zinc-blende HgSe (F-43m): calculated and measured properties

Density
- calculated, DFT (r2SCAN): 7.818 g/cm³
- calculated, r2SCAN+rVV10: 8 g/cm³
- calculated, vdW-DF3-opt2: 7.8 g/cm³
- calculated, HSEsol: 8.19 g/cm³
- calculated, DFT (PBEsol): 7.999 g/cm³
- calculated, DFT (PBE): 7.553 g/cm³
- calculated, PBE+D3(BJ): 7.895 g/cm³
- calculated, r2SCAN+D4: 7.95 g/cm³
- calculated, DFT-LDA: 8.238 g/cm³
- measured: 8.239 g/cm³ (tiemannite, calculated from X-ray cell)

Melting point
- calculated, DFT (r2SCAN): 903 K
- measured: 799 °C, or 1072 K

C11
- calculated, optB88-vdW: 52.2 GPa
- calculated, revPBE+D3(BJ): 55.57 GPa
- calculated, PBE0: 63.2 GPa
- calculated, PBE+D3: 55.7 GPa
- calculated, DFT (PBE): 52.3 GPa
- calculated, DFT (r2SCAN): 59.4 GPa
- calculated, WC: 60.78 GPa
- calculated, r2SCAN+D4: 60.9 GPa
- calculated, BEEF-vdW: 44.5 GPa
- calculated, vdW-DF-cx: 57.2 GPa
- calculated, hybrid DFT (HSE06): 62.6 GPa
- calculated, HSE06+D3: 68.1 GPa
- calculated, DFT-LDA: 67.84 GPa
- calculated, DFT (PBEsol): 61.4 GPa
- measured: 62.2 GPa (ultrasonic wave velocities)
- measured: 61 GPa (cubic)
- measured: 69 GPa (0 K, 10 MHz ultrasonic pulse-echo)
- measured: 59.5 GPa (300 K, 10 MHz ultrasonic pulse-echo)